WC predicts that hcp copper (space group P6$_{3}$/mmc) (+2.4% equibiaxial strain in (11$\bar{2}$0)) (remark: doubtful) has an E$_{strained}$ − E$_{unstrained}$ of 9.849 meV atom⁻¹.
AM05 predicts that tetragonal ordered Mo$_{0.5}$W$_{0.5}$N (space group P4/mmm) has a volume per atom of 9.9 Å³ per atom.
LDA (VWN) predicts that TlPbI3 (space group Pm-3m) has a m$_{h}$* (harmonic average over directions) of 0.097 m_e.
PBE gives cubic Ce$_{3}$GaBr$_{3}$ (space group Pm$\bar{3}$m) a calculated energy band gap of 0.00 eV.
PBEsol predicts that CoRhNiAl3 (space group P4mm) has a magnetization M of 0.07 μB per atom.
PET-MAD-S 1.6 (machine-learned potential) predicts that ZrNbRu2Si2 (space group Pm) (+2% uniaxial strain along [100]) has a volume per atom of 15.3 Å³ per atom.
vdW-DF-cx gives rhombohedral RhCo$_{3}$ (space group R$\bar{3}$m) a magnetization M of 1.33 μB per atom.
PET-MAD-S 1.6+D3(BJ) (machine-learned potential) predicts that hexagonal WSSe (space group P$\bar{6}$m2) ((0001) in-plane biaxial strain of -2.4%, no out-of-plane cell relaxation) has a frequency of the lowest Γ-point optical mode (negative values denote imaginary frequencies) of 13.27 cm-1.
PBEsol gives Ag5Cl3I2 (space group Immm) (+3% biaxial strain in the (001) plane) (remark: doubtful) a m$_{h}$* (harmonic average over directions) of 0.596 m_e.
r²SCAN+D3(BJ) gives rhombohedral ordered CdI$_{1.5}$Cl$_{0.5}$ (space group R$\bar{3}$m) ((0001) in-plane biaxial strain of +1.6%, no out-of-plane cell relaxation) a calculated energy band gap of 2.36 eV.
PET-OMat-S (machine-learned potential) gives SrGe2SiS5 (space group Cm) an E$_{f}$ of -0.61 eV per atom.
LDA gives orthorhombic ordered Hf$_{0.75}$Zr$_{0.25}$O$_{2}$ (space group Pmm2) a calculated minimum direct band gap of 4.452 eV.
HSE06@PBE predicts that monoclinic ordered Cd$_{0.25}$Zn$_{0.75}$S (space group Cm) (P = 12 GPa) has a calculated energy band gap of 3.24 eV. In experiments on Cd0.25Zn0.75S (alloy, P63mc), the band gap is 3.2 eV (film, optical absorption).
SevenNet-l3i5 (machine-learned potential) predicts that hexagonal molybdenum phosphide (space group P6$_{3}$/mmc) (+2% equibiaxial strain in (0001)) has an E$_{strained}$ − E$_{unstrained}$ of 3.653 meV atom⁻¹ and a ⟨σ$_{∥}$⟩ (tension positive) of 1.998 GPa.
PBEsol predicts that trigonal YInAlN$_{3}$ (space group P3m1) (-3% equibiaxial strain in (0001)) has a strain component in the direction normal to (0001) of 1.546 %.
PBEsol predicts that tetragonal Ti$_{3}$VO$_{8}$ (space group P$\bar{4}$m2) has a largest on-site spin moment of 0.770 μB.
rev-vdW-DF2 gives PtBrCl (space group Cc) an electron band mass of 0.58 m_e.
r²SCAN+rVV10 gives orthorhombic In$_{3}$N$_{2}$Sb (space group Imm2) (remark: doubtful) a DOS within ~0.2 eV of E$_{F}$ of 0.148 states/eV per atom.
PET-OMat-S (machine-learned potential) predicts that tetragonal In$_{2}$ScAlO$_{6}$ (space group P4/mmm) (P = 10 GPa) has a volume per atom of 11.1 Å³ per atom.
PBEsol gives SnSi4C5 (space group I-4m2) (+3% biaxial strain in the (100) plane) an electron band mass of 0.30 m_e.
PBE+rVV10L gives cubic InAlO$_{3}$ (space group Pm$\bar{3}$m) a DOS within ~0.2 eV of E$_{F}$ of 0.271 states/eV per atom.
HSE06@PBE gives a sheet of Ge2PBr (-2.4% uniaxial strain along a shortest lattice vector) an E$_{vac}$ − E$_{VBM}$ of 5.73 eV.
LDA predicts that rhombohedral tin telluride (space group R$\bar{3}$m) has a volume per atom of 31.4 Å³ per atom. Measurements on SnTe (Fm-3m) find a volume of 31.45 Å³/atom (diffraction).
SevenNet-0 (machine-learned potential) gives rhombohedral germanium telluride an energy relative to the rock-salt phase of -13.03 meV atom⁻¹.
PET-OMAD-S (machine-learned potential) predicts that trigonal ScGa$_{2}$AlN$_{4}$ (space group P3m1) has a volume per atom of 11.8 Å³ per atom.
LDA predicts that monoclinic PbSn$_{3}$O$_{4}$ (space group Cm) (P = 0.5 GPa) has a volume per atom of 16.8 Å³ per atom.
PBEsol predicts that trigonal Ga$_{2}$AlP$_{3}$ (space group P3m1) (-1% equibiaxial strain in (0001)) has a volume per atom of 19.9 Å³ per atom.
PBE gives a two-dimensional structure of TaMoS$_{4}$ (fixed TaMoSe$_{4}$ cell) an average nearest-neighbor distance of 2.468 Å, a geometric thickness (center to center of the outermost atoms) of 3.042 Å and an average of the 3 shortest interatomic distances from the S site of 2.479 Å.
PBEsol predicts that cubic antiperovskite Sr$_{3}$NBi has a volume per atom of 27.8 Å³ per atom.
PBEsol gives Si2GeSn (space group P-4m2) (-3% uniaxial strain along [001]) an E$_{strained}$ − E$_{unstrained}$ of 5.800 meV atom⁻¹ and a longitudinal stress in uniaxial tension (+) or compression (−) of -2.429 GPa.
PBE predicts that hexagonal ScGaO$_{3}$ (space group P6$_{3}$/mmc) (+2% equibiaxial strain in (0001)) has a m$_{h}$* (harmonic average over directions) of 1.060 m_e, an E$_{strained}$ − E$_{unstrained}$ of 8.529 meV atom⁻¹ and a ⟨σ$_{∥}$⟩ (tension positive) of 5.821 GPa.
HSE06@PBE gives Li2BiAsF12 (space group P-1) a calculated energy band gap of 4.92 eV.